AgCuIn2S4 (space group C2) was studied in DFT (r2SCAN), where its total-energy difference E − E(ordered I4̄2m) equals -0.011 meV/atom.

Within DFT (PBEsol), hexagonal Li₆AsP (space group P6̄m2) is found to have a formation energy per atom of -0.71 eV atom⁻¹.

As measured, S (Pnnm) has a = 4.725, b = 9.104, c = 14.532 Å (diffraction, on the paper's own axes). As measured, S (S12 (orthorhombic), Pnnm) at ambient pressure has a density of 2.036 g/cm³. Within r2SCAN+D3(BJ), orthorhombic S (space group Pnnm) (at 1.5 GPa) is found to have a lattice constant a of 4.408 Å, a b lattice parameter of 8.947 Å, a c-axis lattice parameter of 14.11 Å, a calculated density of 2.296 g cm⁻³, an average distance from each atom to its closest neighbor of 2.044 Å and a shortest center-to-vertex distance in the S coordination polyhedron of 2.042 Å.

rhombohedral In₃Al₄P₄Bi₃ (space group R3m) was studied in DFT (r2SCAN), where its D(E) averaged from about 0.4 eV below to about 0.4 eV above EF equals 0.256 states/eV per atom.